Computed values

| Compound | Space group | System | Theory | Remark | Calculated band gap [eV] | expt. |
|---|---|---|---|---|---|---|
| CuMnNi2 | C2/c, no. 15 | - | HISS | not the ground state | 0.00 | - |
| MgPt5 | P4/mmm, no. 123 | on the lattice of Pt5Ag | LDA+SOC | - | 0.00 | - |
| AlV2C | R3m, no. 160 | - | DFT-LDA | - | 0.00 | AlV2C (MAX phase): band gap 0 eV (metallic, no gap) |
| RuMoVTiN2 | C2, no. 5 | - | DFT-LDA | - | 0.00 | - |
| Cu4ZnNb | F-43m, no. 216 | - | DFT (PBEsol) | - | 0.00 | - |
| ε-Bi2O3 | - | - | r²SCAN+D3(BJ) | - | 2.70 | Bi2O3 (cubic): band gap 2.9 eV (300 K, approximate) |
| In3Ga2P4As | Imm2 | - | DFT (r2SCAN) | - | 0.97 | - |
| HfO2 | Pbcn, no. 60 | - | TM | - | 4.75 | HfO2 (phase not stated): band gap 5.55 eV |
| CaBa3Se4 | P4/mmm, no. 123 | -4.5% uniaxial strain along [110], other dimensions held | DFT-LDA | - | 1.56 | - |
| VNbWC3 | I4mm | +1.5% uniaxial strain along [100], other dimensions held | DFT (PBEsol) | - | 0.00 | - |
| LiBeZrAu | F-43m | - | AM05+SOC | - | 0.82 | - |
| GaInScYN4 | Pm, no. 6 | - | PBEsol0 | - | 2.61 | - |
| HgCdC4N4S4 | I-4 | +3% uniaxial strain along [100] | DFT-LDA | - | 2.38 | unstrained HgCdC4N4S4 (I-4): band gap 3.27 eV |
| GaTlSSe | C2/m, no. 12 | +3% uniaxial strain along [100], other dimensions held | hybrid DFT (HSE06) | - | 1.10 | - |
| ZnMg3Cd2S6 | P1, no. 1 | - | HISS | - | 3.87 | - |
| Ge2Si3C2 | R3m, no. 160 | - | SCAN+rVV10 | - | 0.00 | - |
| AgCaSrAs | F-43m, no. 216 | on the lattice of SrCaAgSb | r²SCAN0 | - | 0.77 | - |
| WYB4 | P6/mmm, no. 191 | - | LDA (VWN)+SOC | - | 0.00 | - |
| Mo2Si3C5 | R3m, no. 160 | +2% biaxial strain in the (0001) plane, other dimensions held | HISS | - | 0.00 | - |
| PtRu2Sc3 | Cmmm, no. 65 | on the lattice of Sc3Ru2Ni | hybrid DFT (HSE06) | - | 0.00 | - |
| Al4Co6NbTa | I4/mmm, no. 139 | - | HSEsol | - | 0.00 | - |
| chalcopyrite MgSiN2 | I-42d, no. 122 | at 5 GPa | hybrid DFT (HSE06) | - | 4.83 | MgSiN2 (wurtzite-type superstructure, orthorhombic, Pna21) at ambient pressure: band gap 5.6 eV (powder, X-ray absorption and emission spectroscopy) |
| TaZrSeTe3 | P3m1, no. 156 | -0.5% biaxial strain in the (0001) plane | HISS+SOC | - | 0.00 | - |
| GaNaGeS4 | I-4, no. 82 | - | hybrid DFT (HSE06) | - | 4.04 | - |
| RuWV2Ta2 | P4mm, no. 99 | - | PBEsol+DMFT | - | 0.00 | - |
| TaTiC | I41md, no. 109 | - | DFT (r2SCAN) | - | 0.00 | - |
| PdP2O6 | Pmna, no. 53 | +3% uniaxial strain along [100] | HLE17 | - | 1.80 | - |
| Al2InLi3Te6 | I-4, no. 82 | - | hybrid DFT (HSE06) | - | 2.70 | - |
| Ag2K | Imma, no. 74 | on the lattice of KIn2 | DFT (PBEsol) | - | 0.00 | - |
| Mg2SrSi2 | I4/mmm, no. 139 | - | hybrid DFT (HSE06) | - | 0.00 | - |
| Zn2HgMgSe4 | P-4m2, no. 115 | -4.5% biaxial strain in the (001) plane, other dimensions held | PBEsol+D3(BJ) | - | 1.00 | - |
| HgCd2MgO4 | R3m, no. 160 | - | hybrid DFT (HSE06) | - | 0.80 | - |